First-principles data

Au2CuSn3 (C2/m), -1.2% biaxial strain in the (100) plane
functional: PBEsol
D(E) averaged from about 0.4 eV below to about 0.4 eV above EF: 0.362 states/eV per atom
strain energy Es: 2.893 meV atom⁻¹
half-trace of the in-plane stress tensor (compression negative): -1.739 GPa

Sn3GeO8 (C2/m), -1.5% uniaxial strain along [100]
functional: MACE-MPA-0 (machine-learned potential)
volume per atom: 12 Å3/atom

WAl2B2 (Imm2), on the lattice of CrAl2B2
functional: PBEsol
⟨dNN⟩: 1.995 angstrom
average distance from the W site to its 4 nearest neighbors: 2.184 angstrom

rock-salt yttrium monosulfide, at 3 GPa
functional: PBEsol
computed bandgap energy: 0.0 eV
experiment: YS (Fm-3m) at ambient pressure: band gap 0 eV (a metal, no gap)

Ba2TiPbO6 (Amm2), -1.5% biaxial strain in the (001) plane
functional: SevenNet-0 (machine-learned potential)
strain energy Es: 4.777 meV atom⁻¹
half-trace of the in-plane stress tensor (compression negative): -3.420 GPa

carbon, nanosheet, -1.6% biaxial strain in its plane
functional: SCC-DFTB+LJ (tight binding)
computed bandgap energy: 0.0 eV

GaAl2BN4 (Cm)
functional: r2SCAN+rVV10
computed Eg (direct): 3.451 eV

Pd2Ni2GeSi (P-6m2)
functional: MACE-MPA-0 (machine-learned potential)
lowest ω_opt(Γ) (< 0 if imaginary): -80.84 1/cm

ReO3-type tungstic oxide, +1.6% biaxial strain in the (110) plane, other dimensions held
functional: LDA
remark: doubtful
lowest ω_opt(Γ) (< 0 if imaginary): -369.9 1/cm

InB2N2P (P3m1)
functional: PET-OMAD-S (machine-learned potential)
lowest ω_opt(Γ) (< 0 if imaginary): 125.3 1/cm

Ti2CrN3 (P-3m1), +4.5% shear strain between [1-100] and [0001]
functional: PET-OMat-S (machine-learned potential)
strain energy Es: 8.519 meV atom⁻¹
shear stress τ: 6.694 GPa

MgGeN2 (R3m), -1% biaxial strain in the (0001) plane
functional: GW (G₀W₀@PBE)
computed Eg (direct): 1.229 eV
experiment: MgGeN2 (Pna21): band gap 4.28 eV (film, optical transmittance)